First-principles data

HSEsol predicts that LaZrBi in P4/nmm, tetragonal (remark: without LO-TO splitting) has a highest phonon wavenumber at q = 0 (without LO–TO splitting) of 212 cm^-1.

r2SCAN+rVV10 gives GeSb2Te4 in R3m, rhombohedral (+1% biaxial strain in the (0001) plane) (remark: without LO-TO splitting) a highest phonon wavenumber at q = 0 (without LO–TO splitting) of 182 cm^-1. Experiment gives GeSb2Te4 (alloy, R-3m) a highest zone-centre phonon of 172.5 cm⁻¹ (film, Raman scattering at 633 nm).

PET-OMat-S (machine-learned potential) gives Ba3SrTa2O9 in P-3m1, trigonal (+1.2% biaxial strain in the (10-10) plane) (remark: without LO-TO splitting) a highest phonon wavenumber at q = 0 (without LO–TO splitting) of 797 cm^-1.

optPBE-vdW predicts that B6P2AsSb3 in P3m1 (remark: without LO-TO splitting) has a highest phonon wavenumber at q = 0 (without LO–TO splitting) of 728 cm^-1.

PET-OMAD-S (machine-learned potential) predicts that Sc2ZrN3 in Immm (remark: without LO-TO splitting) has a highest phonon wavenumber at q = 0 (without LO–TO splitting) of 568 cm^-1.

SevenNet-l3i5 (machine-learned potential) gives Pb4SnS3Se2 in Imm2, orthorhombic (-3% biaxial strain in the (100) plane) (remark: without LO-TO splitting) a highest phonon wavenumber at q = 0 (without LO–TO splitting) of 206 cm^-1.

vdW-DF2 predicts that Ca2PbI6 in C2/m, monoclinic (remark: without LO-TO splitting) has a highest phonon wavenumber at q = 0 (without LO–TO splitting) of 188 cm^-1.

r2SCAN+rVV10 gives SnTe in R-3m (+1.5% biaxial strain in the (0001) plane) (remark: without LO-TO splitting) a highest phonon wavenumber at q = 0 (without LO–TO splitting) of 165 cm^-1.

r2SCAN meta-GGA gives Ba2AgCuS4 in C2/m (on the lattice of Sr2AgCuS4) (remark: without LO-TO splitting) a highest phonon wavenumber at q = 0 (without LO–TO splitting) of 360 cm^-1.

PET-OMat-S (machine-learned potential) gives ZrNbMo4 in P-3m1, trigonal (remark: without LO-TO splitting) a highest phonon wavenumber at q = 0 (without LO–TO splitting) of 263 cm^-1.

DFT (PBEsol) predicts that BaAgZnAl2 in Imm2, orthorhombic (remark: without LO-TO splitting) has a highest phonon wavenumber at q = 0 (without LO–TO splitting) of 300 cm^-1.

DFT (PBEsol) gives Ba2AsI in R-3m, rhombohedral (remark: without LO-TO splitting) a highest phonon wavenumber at q = 0 (without LO–TO splitting) of 136 cm^-1.